formula, symmetry, system, theory, result, expt.
CdAg2Sn, Fm-3m, -, DFT (PBEsol), formation energy 0.04 eV per atom, -
TiGe, "F-43m, cubic", -, DFT (PBE), volume 25.2 Å³ per atom, -
B31 NiSi, -, pressurized to 20 GPa, DFT (PBEsol), density of states within about 0.2 eV of the Fermi level 0.214 states/eV per atom, -
In2Ge4O11, "P-1, triclinic", -, rev-vdW-DF2, formation energy -1.59 eV per atom, -
PtZnO2, P4/nmm, -0.75% biaxial strain in the (001) plane, rev-vdW-DF2, "energy relative to the unstrained cell 2.360 meV/atom; mean in-plane stress, positive in tension -3.890 GPa", -
CaAu2Si2, "I4/mmm, tetragonal", pressurized to 6 GPa, PET-MAD-S 1.6 (machine-learned potential), volume 17.9 Å³ per atom, CaAu2Si2 (I4/mmm) at ambient pressure: volume = 18.70 Å³/atom (diffraction)
Li2Ni2Ge2O7, "Ama2, orthorhombic", -, PBE+U, volume 13.3 Å³ per atom, -
MgPd5P, P4/mmm, -, DFT (PBEsol), lattice constant a 3.883 Å; lattice constant c 6.859 Å; density 9.431 g/cm³; mean distance to the nearest neighbour 2.494 Å, -
Ba4Mg2In2Si3Ge, "Fmm2, orthorhombic", uniaxial [001] strain of -1%, DFT (PBEsol), "density of states within about 0.4 eV of the Fermi level 0.488 states/eV per atom; energy relative to the unstrained cell 0.836 meV/atom; uniaxial stress, positive in tension -0.863 GPa", -
Ti4CN3, R-3m, -0.75% biaxial strain in the (0001) plane, DFT (PBEsol), strain normal to the (0001) plane 0.476 %, -
L12 AgPt3, -, -, r2SCAN meta-GGA, lattice constant a 3.972 Å; density 18.36 g/cm³; mean distance to the nearest neighbour 2.809 Å; shortest distance from Ag to its first shell of neighbours 2.809 Å; longest distance from Ag to its first shell of neighbours 2.809 Å, a = 3.9 Å (AuCu3 I type (L1_2))
Cd2SSe, "R-3m, rhombohedral", -, DFT (PBE), volume 22.2 Å³ per atom, -